First-principles data

Compound, Symmetry, Case, measured, Theory, Remark, Result
NaCuS, P6₃/mmc, -, -, HSE03, -, computed bandgap energy 1.3 eV
FeGaGe, F4̄3m, -, -, PBEsol, -, softest optical mode frequency at q = 0 (negative if unstable) 189.2 1/cm
Be₂Hg₂STe₃, Pmm2, "-3% equibiaxial strain in (001), other strain components zero", -, r2SCAN, -, E(ε) − E(0) 18.22 meV atom⁻¹; avg. in-plane stress (+ = tension) -3.963 GPa
Zr₃ZnAl₂, P4/mmm, -, -, PET-MAD-S 1.6 (machine-learned potential), -, V/N 19 Å^3/atom
CuSn₂As₃, Cc, -, -, PBEsol, -, softest optical mode frequency at q = 0 (negative if unstable) 42.82 1/cm
Mg6ZnO7, R-3m, -, -, HSE06, -, computed bandgap energy 5.4 eV
niobium arsenide, P4/nmm, -, NbAs (I41md): volume = 17.39 Å³/atom (diffraction), AM05, -, V/N 17 Å^3/atom
Mg₂Zn₂S₃Te, Amm2, -, -, HSE06, -, V/N 24 Å^3/atom
Ag3AuSe2, R32, +2% uniaxial strain along [11-20], "unstrained Ag3AuSe2 (I4132): band gap = 0.9 eV (powder, diffuse reflectance)", HSE06, -, computed bandgap energy 0.6 eV
MgSn₂HgS₄, P2/m, -, -, PET-OMAD-S (machine-learned potential), -, compression modulus 65 GPa
silicon, P2₁/m, at 4 gigapascals, "Si (Fd-3m) at ambient pressure: volume = 20.02 Å³/atom (298 K, diffraction)", GFN1-xTB (tight binding), -, V/N 22 Å^3/atom
ordered Hf₃Te₁.₅Se₀.₅, Amm2, -, -, r²SCAN+rVV10, doubtful: it includes the strain energy of another functional's geometry, enthalpy of formation -0.8 eV atom⁻¹
AgZnScSe3, Cm, -, -, LDA, -, V/N 25 Å^3/atom
TeSe₃O₁₂, P2, -, -, r2SCAN, -, V/N 11 Å^3/atom
MoAlO₄, Cmmm, -, -, r2SCAN, -, enthalpy of formation -2.6 eV atom⁻¹
aluminum nitride, P4₂/mnm, -, "AlN (F-43m): smallest direct gap = 5.93 eV (film, spectroscopic ellipsometry)", RS-DDH, -, computed lowest direct band-gap energy E_dir 5.785 eV